[DFT (r2SCAN)] BaPdBi (#194): electron-phonon resistivity at 300 K = 46.7 μΩ-cm
[DFT-PBEsol] Zr3TaCN3 (P4/mmm): electron-phonon resistivity at 300 K = 14.6 μΩ-cm
[DFT-PBEsol] Ti2CS (P63/mmc): electron-phonon resistivity at 300 K = 14.9 μΩ-cm; vs measured: resistivity 52 μΩ cm (MAX phase, 300 K, residual resistivity ratio 2.3)
[DFT-PBEsol] Li₂PtH₂ (#71): electron-phonon resistivity at 300 K = 6.0 μΩ-cm
[DFT-PBEsol] K₅CdP (#187): electron-phonon resistivity at 300 K = 15.4 μΩ-cm
[DFT-PBEsol] Li₂ZnSi (#194): electron-phonon resistivity at 300 K = 16.6 μΩ-cm; vs measured: resistivity 118 μΩ cm (300 K)
[DFT (r2SCAN)] Ni4Be3Si3 (P3m1): electron-phonon resistivity at 300 K = 7.9 μΩ-cm
[DFT-PBEsol] LaAlSiH (P3m1): electron-phonon resistivity at 300 K = 26.5 μΩ-cm
[DFT-PBEsol] BaCo₂In₆Ga₃ (#191): electron-phonon resistivity at 300 K = 20.2 μΩ-cm
[DFT (r2SCAN)] BaIn₂Ga₂ (#139): electron-phonon resistivity at 300 K = 20.3 μΩ-cm
[DFT-PBEsol] Rh2TaSn (I4/mmm): electron-phonon resistivity at 300 K = 73.1 μΩ-cm
[DFT-PBEsol] ullmannite-type PdSbS (#198): electron-phonon resistivity at 300 K = 53.5 μΩ-cm